Computed values

Ba2ZnWO6 (Fm-3m) by DFT (r2SCAN) -> volume 13 Å³/atom [experiment: volume 13.37 Å³/atom (diffraction)]
tetragonal Ni2LiP2 (I4/mmm) by DFT (r2SCAN) -> volume 13 Å³/atom [experiment: volume 13.04 Å³/atom (diffraction)]
GdMnNiB6 (Imm2) by DFT (PBEsol) -> mean linear thermal expansion at 300 K in the full quasi-harmonic approximation by PBEsol 6.7 10⁻⁶/K, share of the positive part of the expansion at 300 K that modes with a negative Grüneisen parameter cancel, by PBEsol 0.0 %
cubic GaAsCl8 (F-43m) by the Bethe-Salpeter equation (on r2SCAN's bands) -> binding energy of the lowest singlet exciton by the Bethe-Salpeter equation 0.863 eV, height of the lowest singlet exciton above the lowest triplet 30.8 meV